How well do first-principles methods describe perovskite SrVO3?

Young's modulus: expt.: 224 GPa | calculated: PET-OMat-S (machine-learned potential) 194.1 GPa; GGA-PBEsol 300 GPa; r²SCAN 288 GPa; r2SCAN+rVV10 296 GPa; r2SCAN+U 263 GPa